Q: What does DFT-r2SCAN give for Mg4CoRh3Si2 (Amm2)?
A: The E_form is -0.5 eV per atom.

Task: estimate the rVV10 result for a two-dimensional structure of hexagonal W2N3 (1L).
Answer: E_form -0.1 eV per atom

Task: estimate the MACE-MPA-0 (machine-learned potential) result for Cs2LiAgBr2Cl2 (Pmm2).
Answer: E_form -1.6 eV per atom

Task: estimate the DFT-r2SCAN result for cubic TiAl3.
Answer: E_form -0.4 eV per atom
In experiments on TiAl3 (I4/mmm), the formation enthalpy is -148 kJ/mol (at 298 K, by direct reaction calorimetry).

Q: What does DFT-HSE06 give for ZrRhAl5 (P4/mmm)?
A: The E_form is -0.8 eV per atom.

Task: estimate the r2SCAN+SOC result for Pb4SnTe5 (Immm) (remark: doubtful: it includes the strain energy of another functional's geometry).
Answer: E_form -0.4 eV per atom

Task: estimate the DFT (LDA) result for Rb2OsCl4Br2 (I4/mmm) (remark: doubtful: it includes the strain energy of another functional's geometry).
Answer: E_form -1.3 eV per atom

Q: What does DFT-HSE06 give for ordered In0.2Ga0.2Al0.6Sb (Imm2)?
A: The E_form is -0.3 eV per atom.

Q: What does PET-MAD-S 1.6 (machine-learned potential) give for ZrTiTe3 (P21/m)?
A: The E_form is -1.0 eV per atom.

Task: estimate the DFT-r2SCAN result for Fe5Ge3 (Im-3m) (remark: doubtful).
Answer: E_form 0.2 eV per atom

Task: estimate the SevenNet-0+D3(BJ) (machine-learned potential) result for a two-dimensional structure of PbMnBr4 (P2/m) (1L).
Answer: E_form -1.0 eV per atom

Task: estimate the DFT-r2SCAN result for Pb2HgSnTeSe3 (Pm).
Answer: E_form -0.4 eV per atom

Task: estimate the DFT-r2SCAN result for Ag3PSe4 (Pmn21).
Answer: E_form -0.2 eV per atom

Q: What does DFT-PBEsol give for BaS3 (Aea2)?
A: The E_form is -1.1 eV per atom.

Q: What does WC give for chalcopyrite AgAlS2 (I-42d) (remark: doubtful: it includes the strain energy of another functional's geometry)?
A: The E_form is -0.8 eV per atom.

Q: What does PET-OMat-S (machine-learned potential) give for Ta2VRh3Ni6 (C2/m)?
A: The E_form is -0.4 eV per atom.

Task: estimate the BEEF-vdW result for MgCu2GeSe4 (I-42m) (remark: doubtful: it includes the strain energy of another functional's geometry).
Answer: E_form -0.5 eV per atom

Task: estimate the MACE-MPA-0 (machine-learned potential) result for Sr2AgGe2 (C2/m).
Answer: E_form -0.5 eV per atom

Q: What does BEEF-vdW give for Zr3Rh2NiGa3 (P-62m) (remark: doubtful: it includes the strain energy of another functional's geometry)?
A: The E_form is -0.7 eV per atom.

Task: estimate the DFT-r2SCAN result for Ca3Ni7Ge2 (R-3m).
Answer: E_form -0.3 eV per atom

Q: What does DFT-r2SCAN give for ordered TiSnS0.5Se3.5 (Cm) (remark: doubtful: it includes the strain energy of another functional's geometry)?
A: The E_form is -0.8 eV per atom.

Task: estimate the DFT-r2SCAN result for Ti5Ru6As (Immm).
Answer: E_form -0.8 eV per atom

Q: What does DFT-r2SCAN give for Zn7S2Te5 (R3m)?
A: The E_form is -0.6 eV per atom.

Task: estimate the DFT-r2SCAN result for Cs2SnBr3ClI2 (Fmm2).
Answer: E_form -1.5 eV per atom

Q: What does TM give for Cu2MoBr6 (R-3) (remark: doubtful: it includes the strain energy of another functional's geometry)?
A: The E_form is -0.5 eV per atom.

Task: estimate the SevenNet-l3i5 (machine-learned potential) result for ordered Cd0.2Zn0.8Se0.2S0.6Te0.2 (C2).
Answer: E_form -0.7 eV per atom

Task: estimate the DFT-r2SCAN result for a two-dimensional structure of SnZnTe2 (P63mc) (1L) (remark: doubtful: it includes the strain energy of another functional's geometry).
Answer: E_form -0.3 eV per atom

Q: What does r2SCAN+D3(BJ)-ATM give for ZnSiO3 (Pnc2)?
A: The E_form is -2.2 eV per atom.
Measurements on ZnSiO3 (phase not stated) find a formation enthalpy of -1262 kJ/mol, or -2.616 eV/atom.

Task: estimate the PET-OMat-S (machine-learned potential) result for PdNiCu4 (P4/mmm).
Answer: E_form 0.0 eV per atom

Q: What does DFT-r2SCAN give for SrAuIn (Pnma)?
A: The E_form is -0.7 eV per atom.

Task: estimate the PET-OMAD-S (machine-learned potential) result for HfTaSnSe6 (Cm) (remark: doubtful: it includes the strain energy of another functional's geometry).
Answer: E_form -0.8 eV per atom

Q: What does PET-OMat-S (machine-learned potential) give for Li2AlGaTe2Se2 (P1)?
A: The E_form is -0.8 eV per atom.